First-principles data

Compound	Space group	Case	Theory	Mean atomic volume [Å3/atom]	experiment
magnesium zinc oxide MgZnO2	#156	P3m1 ordered phase, 12% dissimilar pairs	PBE+D3(BJ)	12.0	-
AlBN2	#156	biaxially strained by -1% in the (0001) plane	WC	8.1	-
gamma-TiCu	P4/nmm	at 1.5 GPa	GGA-PBE	14.3	TiCu (P4/nmm) at ambient pressure: volume 14.22 Å³/atom (diffraction)
GaB5N3P3	#156	-	r2SCAN+D3(BJ)	9.7	-